Computed values

Q: What does r2SCAN meta-GGA give for γ-Ca2SiO4?
A: The thermal expansion coefficient along the a axis at 300 K is 7.0 ×10⁻⁶ K⁻¹, the b-axis CTE at 300 K is 10.9 ×10⁻⁶ K⁻¹ and the lattice thermal expansion coefficient (1/c)(dc/dT) at 300 K is 6.1 ×10⁻⁶ K⁻¹.
Measurements on Ca2SiO4 (P21/c) find a linear thermal expansion coefficient of 14.1 10⁻⁶/K (295 to 923 K, high-temperature powder X-ray diffraction at ambient pressure). Measurements on Ca2SiO4 (β, P21/c) find a linear thermal expansion coefficient of 14.4 10⁻⁶/K (mean over a temperature range).